First-principles data

According to DFT-PBE, MnCoNiPb (space group F-43m) has a net magnetic moment μ of 1.3 Bohr magnetons per atom.

Experiment gives AlNi3 (Pm-3m) a saturation moment per atom of 0.0575 μB (L12). According to DFT-PBEsol, L12 AlNi3 has a net magnetic moment μ of 0.2 Bohr magnetons per atom.

According to DFT-PBEsol, Fe5CoNi4 (space group P2/m) (under biaxial strain of -0.5% in the (001) plane) has a net magnetic moment μ of 1.6 Bohr magnetons per atom.

At the DFT-PBEsol level, IrCo5 (space group Cmmm) (-2% uniaxial strain along [100]) shows a net magnetic moment μ of 1.3 Bohr magnetons per atom.

In the lab, unstrained LaMn2Si2 (ThCr2Si2 type, I4/mmm) shows a saturation moment per atom of 0.616 μB (powder, 4.2 K, at 20 kOe, Faraday method). According to DFT-PBEsol, LaMn2Si2 (space group I4/mmm) (under biaxial strain of -3% in the (001) plane) has a net magnetic moment μ of 0.6 Bohr magnetons per atom.

According to DFT-PBEsol, FeSe (space group P63/mmc) (magnetic ordering: ferromagnetic) has a net magnetic moment μ of 0.9 Bohr magnetons per atom.

At the PBE0 level, RbMnSb (space group P4/nmm) (under biaxial strain of +3% in the (001) plane) shows a net magnetic moment μ of 0.0 Bohr magnetons per atom.

At the DFT-PBEsol level, LiFe6Ge4 (space group R-3m) (+1.5% biaxial strain in (0001), no Poisson relaxation) shows a net magnetic moment μ of 0.9 Bohr magnetons per atom.

According to DFT-r2SCAN, L12 TiCo3 (space group Pm-3m) (at 8 GPa) (remark: doubtful) has a net magnetic moment μ of 0.7 Bohr magnetons per atom.

At the DFT-PBEsol level, Ca2Mn2N (space group P4/mmm) (under biaxial strain of +0.5% in the (001) plane) shows a net magnetic moment μ of 0.0 Bohr magnetons per atom.

According to DFT-PBE, LuFe4C4 (space group P42/n) has a net magnetic moment μ of 0.0 Bohr magnetons per atom.

According to MS2, IrNi2Au (space group Pmmm) (pressure: 4.5 GPa) (remark: doubtful) has a net magnetic moment μ of 0.4 Bohr magnetons per atom.

In experiments on Co2MnGa (Fm-3m), the saturation moment per atom is 1.018 μB (single crystal, 5 K, SQUID magnetometry). According to AM05, Heusler Co2MnGa (space group Fm-3m) has a net magnetic moment μ of 1.0 Bohr magnetons per atom.

At the DFT-r2SCAN level, VSn3S8 (space group P2/m) (uniaxial strain ε = -2.4% along [010]) shows a net magnetic moment μ of 0.1 Bohr magnetons per atom.

According to DFT-HSE06, a sheet of TiPbPBr has a net magnetic moment μ of 0.3 Bohr magnetons per atom.

According to DFT (LDA), Ti2CoCu (space group P4/mmm) (+1% biaxial strain in the (100) plane) has a net magnetic moment μ of 0.0 Bohr magnetons per atom.